Simulation summary

DFT-PBE run on BiOI, nanosheet, +2% uniaxial strain along a shortest lattice vector finished: ionisation energy = 6.18 eV
DFT-PBE run on monoclinic MgCu₅O₆ (Cm, no. 8) finished: enthalpy of formation = -0.78 eV atom⁻¹
DFT-PBE run on tetragonal HfNb₂CN₂ (I4mm, no. 107), on the lattice of TiNb2CN2 (remark: doubtful) finished: Drude plasma energy ħω_p along the c axis = 2.794 eV, ρ_0λ along c = 35.62 10⁻¹⁶ Ω m²
HSEsol run on KEuHfNbO6 (F-43m) finished: maximum local spin moment = 6.877 μB
PBEsol+D3 run on GaAl2N3 (P3m1), +4.5% shear strain between [11-20] and [1-100] finished: electron effective mass m* = 0.37 mₑ
DFT (LDA) run on rhombohedral ZnHgS₂ (R3̄m, no. 166) finished: atomic volume = 17.5 A^3/atom
PBE+D3 run on monoclinic Al₈Se₅S₃ (Pm, no. 6), +2.4% biaxial strain in the (001) plane (remark: doubtful) finished: electron effective mass m* = 0.46 mₑ
DFT (LDA) run on NiAs-type CrTe (P63/mmc), -3% biaxial strain in the (0001) plane, other dimensions held finished: magnetic moment = 1.62 μB/atom [expt.: unstrained CrTe (P63/mmc): saturation moment per atom 1.25 μB (0 K)]
DFT-r2SCAN run on orthorhombic YSc₂N₃ (Cmcm, no. 63), -0.75% uniaxial strain along [010] finished: harmonic mean of the directional hole effective masses = 0.363 mₑ, energy difference ΔE with respect to the unstrained lattice = 0.218 meV atom⁻¹, tension-positive uniaxial stress = -0.622 GPa
DFT-PBEsol run on hexagonal AgSn (P6̄m2, no. 187) finished: atomic volume = 21.4 A^3/atom
Stillinger-Weber (force field) run on tetragonal Hg₅Se₄Te (I4̄m2, no. 119) finished: bulk modulus = 49 GPa
DFT-PBE run on orthorhombic GeHfO₄ (Cmmm, no. 65) finished: enthalpy of formation = -2.52 eV atom⁻¹
DFT-PBEsol run on L12 TiPt3 (Pm-3m) finished: min. optical phonon freq. at Γ (imag. as negative) = 105.2 cm-1
SevenNet-0 (machine-learned potential) run on Ga3AlN4 (Pm), Pm order with 33% unlike pairs finished: atomic volume = 11.4 A^3/atom
DFT-PBE run on tetragonal LuTaO₄ (P4̄m2, no. 115) finished: computed lowest direct band-gap energy E_dir = 2.824 eV
DFT-PBEsol run on tetragonal Sr₂PbGeO₆ (P4/mmm, no. 123) finished: atomic volume = 13.2 A^3/atom
DFT-PBE run on monoclinic In₂ScAlO₆ (Cm, no. 8), -1% uniaxial strain along [100] finished: atomic volume = 12.2 A^3/atom
DFT-PBE run on monoclinic InGa₃N₄ (Cm, no. 8), +0.5% biaxial strain in the (100) plane finished: cell length a = 12.19 Å, length of lattice vector b = 3.320 Å, lattice constant c = 5.773 Å, theoretical density = 6.117 g/cc, mean NN distance = 1.994 Å, d_min(Ga–first shell) = 1.944 Å
PBEsol+D3(BJ) run on hexagonal InTe (P6̄m2, no. 187) finished: atomic volume = 32.5 A^3/atom [expt.: InTe (Fm-3m): volume 29.22 Å³/atom (diffraction)]
DFT-PBE run on rhombohedral GdAgS₂ (R3m, no. 160), -3.6% biaxial strain in the (0001) plane, other dimensions held finished: maximum local spin moment = 6.776 μB, energy difference ΔE with respect to the unstrained lattice = 28.08 meV atom⁻¹, average in-plane stress (σ_xx + σ_yy)/2 (tensile > 0) = -4.867 GPa
DFT-PBE run on monoclinic Pd₃IrPt₂Ge₃ (Pm, no. 6), -1.5% biaxial strain in the (010) plane finished: N(E) within ~0.2 eV of E_F = 0.295 states/eV per atom
PBE+D3(BJ) run on trigonal In₃GaTe₂Se₂ (P3m1, no. 156), +0.5% biaxial strain in the (0001) plane finished: strain perpendicular to the (0001) plane = -0.294 %
PET-OMat-S+D3(BJ) (machine-learned potential) run on tetragonal In₅P₄As (I4̄, no. 82) finished: elastic stiffness coefficient c44 = 40.34 GPa, Voigt-Reuss-Hill Poisson ratio ν_VRH = 0.293, Vickers hardness H_V from an empirical formula = 4.475 GPa, longitudinal sound speed in the polycrystalline material = 4.540 km s⁻¹, v_t (polycrystal) = 2.457 km s⁻¹, Debye temperature (elastic) = 275.1 K
rigid-ion Morse (force field) run on rhombohedral MgZn₃O₄ (R3m, no. 160), -1.5% biaxial strain in the (10-10) plane, other dimensions held finished: energy difference ΔE with respect to the unstrained lattice = 5.540 meV atom⁻¹, average in-plane stress (σ_xx + σ_yy)/2 (tensile > 0) = -5.194 GPa
mBJ run on MgZn2Se3 (P3m1) finished: electron effective mass m* = 0.22 mₑ
DFT-PBE run on CuAu-ordered InGaP₂ (P4̄m2, no. 115) finished: min. optical phonon freq. at Γ (imag. as negative) = 79.94 cm-1
DFT-PBEsol run on FeCl2 (P42/mnm) (remark: not the ground state) finished: magnetic moment = 1.33 μB/atom [expt.: FeCl2 (R-3m): saturation moment per atom 1.467 μB (single crystal, in a saturating field, 4.2 K, saturation magnetisation above the metamagnetic transition)]
DFT-r2SCAN run on WMo3N2 (C2/m), -1% biaxial strain in the (010) plane finished: cell length a = 9.103 Å, length of lattice vector b = 4.267 Å, lattice constant c = 8.319 Å, theoretical density = 11.54 g/cc, mean NN distance = 2.106 Å, d_min(N–first shell) = 2.092 Å
DFT-r2SCAN run on tetragonal ScTaO₄ (P4̄m2, no. 115), on the lattice of AlTaO4 (remark: doubtful) finished: electron effective mass m* = 0.73 mₑ
DFT-PBE run on fcc Ir (Fm-3m) finished: cell length a = 3.873 Å, theoretical density = 21.97 g/cc, mean NN distance = 2.739 Å, d_min(Ir–first shell) = 2.739 Å, longest Ir bond length in the first coordination shell = 2.739 Å [expt.: a = 3.84 Å (fcc, 298 K), density 22.42 g/cm³ (fcc, 293 K)]
DFT (LDA) run on trigonal SnPtS₄ (P3m1, no. 156), +0.8% biaxial strain in the (0001) plane finished: electron effective mass m* = 0.53 mₑ
GLLB-SC run on tetragonal Ga₂AlSb₃ (I4̄m2, no. 119) finished: computed band gap = 0.50 eV